First-principles data

formula & symmetry & system & theory & remark & result & measured \\
\hline
orthorhombic ZnGeN$_2$ & - & - & PBE & - & calculated least direct gap 1.66 eV & band gap = 3.3 eV (approximate value) \\
inverse spinel Ga$_2$FeO$_4$ & Imma, #74 & - & r²SCAN+rVV10 & - & net moment 0.0 μB per atom & - \\
AgKO & Cmc2$_1$, #36 & - & HSE06 & - & calculated band gap 2.6 eV & - \\
Al$_8$Cu$_3$Pd$_6$La$_2$ & R-3m, #166 & - & PBE & - & net moment 0.0 μB per atom & - \\
FeMnF$_6$ & P2$_1$/c, #14 & - & PBE & - & density 3.47 g/cm³; energy above competing phases 27 meV/atom; cohesive energy 4.27 eV/atom; states at Fermi level 0.30 per eV per atom & - \\
Cr$_2$Ti & Fd-3m, #227 & - & r²SCAN & - & energy of formation 0.1 eV per atom & - \\
GaTl$_2$LiF$_6$ & Fm-3m, #225 & compare: mixture & RPBE against the same mixture & - & energy in RPBE above the mixture of its competing phases 37 meV per atom & - \\
MoNaK$_2$F$_6$ & Fm-3m, #225 & - & r²SCAN & - & shear modulus 24.5 GPa; Young's modulus 63 GPa & - \\
NiSn(BO3)2 & R-3 & - & r²SCAN+U & the magnetic order is undecided & largest atomic moment 1.74 μB; magnetisation 0.25 T; lead of parallel spins over the best other order 0.0 meV per magnetic atom & - \\
InOF & Fddd, #70 & - & r²SCAN & - & volume 13 Å³ per atom & volume = 12.48 Å³/atom (diffraction) \\
Na5Fe3Ru2O10 & C2/m & - & r²SCAN & the magnetic order is undecided & net moment 0.0 μB per atom & - \\
rhombohedral KIO$_3$ & R3m, #160 & - & r²SCAN & - & net moment 0.0 μB per atom & - \\
Fe$_2$CsO$_3$Cl & P6$_3$22, #182 & - & PBE & - & density 3.31 g/cm³; energy above competing phases 92 meV/atom; cohesive energy 4.44 eV/atom & - \\
costibite CoSbS & Pmn21 & - & r²SCAN+rVV10 & - & density 7.00 g/cm³; energy above competing phases 13 meV/atom; cohesive energy 4.01 eV/atom & density = 6.87 g/cm³ (marcasite type, 298 K, ordered, mineral costibite, X-ray density) \\
TaK$_3$O$_2$F$_4$ & Imm2, #44 & - & r²SCAN+rVV10 & - & volume 18 Å³ per atom & - \\
Zn$_2$LaAs$_2$ & P-3m1, #164 & - & r²SCAN & - & volume 22 Å³ per atom & - \\
EuKSiS$_4$ & P2$_1$, #4 & - & PBE & - & calculated band gap 0.0 eV & band gap = 1.72 eV \\
VMnCoGa & F-43m & - & PBE & - & energy of formation -0.3 eV per atom & - \\
Ta$_2$Hf$_2$Si$_2$O$_{13}$ & C2, #5 & - & PBE & - & volume 15 Å³ per atom & - \\
MgLiFrI$_4$ & I222, #23 & - & r²SCAN & - & net moment 0.0 μB per atom & - \\
CdNiF4 & P2/c & - & r²SCAN+U & - & largest atomic moment 1.75 μB; magnetisation 0.00 T; lead of parallel spins over the best other order -4 meV per magnetic atom & - \\
RbF & R3m & - & r²SCAN+rVV10 & - & energy of formation -2.9 eV per atom & RbF (Fm-3m): formation enthalpy = -557.7 kJ/mol (298 K) \\
CrCl & Cmcm & - & r²SCAN+U+rVV10 & - & volume 21 Å³ per atom & - \\
Cs2SiH2Br4 & P4/mmm & - & G0W0@r²SCAN, before the exciton & - & calculated band gap by G0W0, before the exciton 5.86 eV & - \\
NiCsBr$_3$ & P6$_3$/mmc, #194 & - & r²SCAN & - & density 4.60 g/cm³; energy above competing phases -43 meV/atom; cohesive energy 3.15 eV/atom & - \\
TaZr$_2$B$_6$ & P6/mmm, #191 & - & PBE & - & net moment 0.0 μB per atom & - \\
ReCr$_2$O$_6$ & P4$_2$/mnm, #136 & - & r²SCAN+U & - & net moment 0.8 μB per atom & - \\
NbIBr$_3$ & Immm, #71 & - & r²SCAN+rVV10 & - & energy of formation -0.9 eV per atom & - \\
CaSn2P2 & P63/mmc & - & r²SCAN & - & density 3.77 g/cm³; cohesive energy 3.63 eV/atom & - \\
Pb$_3$As$_2$O$_8$ & R-3m, #166 & - & HSE06 & - & calculated least direct gap 4.40 eV & - \\
CoMn$_2$Y$_3$Si$_3$ & P4/nmm, #129 & - & r²SCAN & - & net moment 0.1 μB per atom & - \\
BeZr$_5$Ge$_3$ & P6$_3$/mcm, #193 & - & r²SCAN & - & volume 18 Å³ per atom & - \\